- B5AlN4P2 (space group Cm): PET-OMat-S (machine-learned potential) volume 10.8 Å³/atom
- PbSiCS (space group R3m), at 2 GPa: PBE computed band gap 0.46 eV
- SnZr2NbO8 (space group P-4m2): PBE energy of formation -2.61 eV/atom
- LaYAl2O6 (space group R32), +1% biaxial strain in the (0001) plane, other dimensions held: HSE06@PBE computed band gap 6.70 eV
- Cr2Cl5 (space group C2/c): PBE volume 23.1 Å³/atom
- CuAlTe2 (space group Amm2): LDA energy of formation -0.09 eV/atom
- WTiO4 (space group Cmmm), -1% biaxial strain in the (010) plane: PBE longest distance from O to its first shell of neighbours 2.029 Å, strain normal to the (010) plane 0.412 %
- Cs2Cd3As2Se (space group P6/mmm): PBE (remark: without LO-TO splitting) top optical phonon 277 cm-1
- ordered Mg0.5Zn0.5O (space group P3m1), -1.5% uniaxial strain along [0001]: HSE06@PBE computed smallest direct gap 3.616 eV; vs measured: Mg0.5Zn0.5O (alloy, P63mc): band gap 4.5 eV (film)
- Fe2CoNiB4 (space group Pm), +1.8% shear strain between [001] and [010]: PBEsol density of states within about 0.4 eV of the Fermi level 0.566 states/eV per atom, spin polarisation near the Fermi level -34.34 %, largest spin moment on one atom 0.779 μB, energy relative to the unstrained cell 1.614 meV/atom, shear stress 3.755 GPa
- TiVW2N2 (space group C222): PET-OMat-S (machine-learned potential) bulk modulus 223 GPa
- SnHgS2 (space group P-4m2): PET-OMat-S (machine-learned potential) elastic constant C11 48.42 GPa, elastic constant C12 34.60 GPa, elastic constant C13 37.78 GPa, elastic constant C33 45.59 GPa, elastic constant C44 -86.53 GPa
- MgCd2SeTe2 (space group P3m1): PBEsol lowest optical phonon at the zone centre (negative if imaginary) 27.71 cm⁻¹
- Pb5Si6 (space group C2/c), at 6 GPa: TPSS density of states within about 0.4 eV of the Fermi level 0.436 states/eV per atom
- Ta3N5 (space group Imm2), -3% biaxial strain in the (001) plane: r²SCAN lattice constant a 3.325 Å, lattice constant b 10.31 Å, lattice constant c 5.134 Å, density 11.56 g/cm³, mean distance to the nearest neighbour 2.003 Å, shortest distance from N to its first shell of neighbours 1.971 Å; vs measured: unstrained Ta3N5 (Ti3O5 type, C2/m): density 10.04 g/cm³ (calculated from lattice constants, electron diffraction)
- ordered Hf0.8Zr0.2N (space group I4/mmm), +1% biaxial strain in the (001) plane: PET-MAD-S 1.6 (machine-learned potential) energy relative to the unstrained cell 4.000 meV/atom, mean in-plane stress, positive in tension 5.324 GPa
- La2ScAlO6 (space group R-3), +1.6% biaxial strain in the (0001) plane, other dimensions held: PBEsol (remark: without LO-TO splitting) top optical phonon 681 cm-1
- In3Ga3S2Se4 (space group Cm), -3% uniaxial strain along [100]: GLLB-SC mean electron mass 0.15 m_e
- Fe3Co2Ni (space group Cmmm): PBE net moment 2.09 μB/atom
- WRu3 (space group Pmmm): LDA transverse speed of sound in a polycrystal 3.474 km/s, elastic Debye temperature 481.3 K
- Ti2TaMoSi4 (space group Pmm2), -0.75% biaxial strain in the (001) plane: PBEsol volume 14.7 Å³/atom
- TiSi (space group Fm-3m): PBE density of states within about 0.2 eV of the Fermi level 0.304 states/eV per atom, mean Fermi velocity 3.407 10⁵ m/s
- HfTi4C2N3 (space group Imm2), +2% biaxial strain in the (001) plane: PBE computed band gap 0.00 eV
- ordered Hf0.5Ti0.5Ge (space group Pmma), -2.4% uniaxial strain along [001]: PBE density of states within about 0.2 eV of the Fermi level 0.488 states/eV per atom
- Cd2ZnS2Se (space group I-4m2), +1% biaxial strain in the (001) plane, other dimensions held: WC computed band gap 0.88 eV
- Li2TiSiO5 (space group P4/nmm), +1.5% biaxial strain in the (001) plane, other dimensions held: PBE mean electron mass 2.32 m_e
- tetragonal SrZrO3: RPBE volume 14.5 Å³/atom; vs measured: SrZrO3 (Pnma): volume 13.79 Å³/atom (diffraction)
- NbW (space group Cmmm): PW91 density of states within about 0.2 eV of the Fermi level 0.641 states/eV per atom, mean Fermi velocity 7.350 10⁵ m/s
- AgSn (space group P3m1): LDA energy of formation 0.15 eV/atom
- Cu2CdSnO4 (space group P-3m1), +2.4% biaxial strain in the (0001) plane: PBEsol spin polarisation near the Fermi level -37.52 %, largest spin moment on one atom 0.179 μB, energy relative to the unstrained cell 5.632 meV/atom, mean in-plane stress, positive in tension 2.708 GPa
- Mg4CdHgAs4 (space group Pm): vdW-DF-cx (remark: doubtful: the gap is so narrow that the bands may be inverted) hole mass (harmonic mean over directions) 0.938 m_e
- perovskite MgCNi3, at 12 GPa: SevenNet-0 (machine-learned potential) volume 10.4 Å³/atom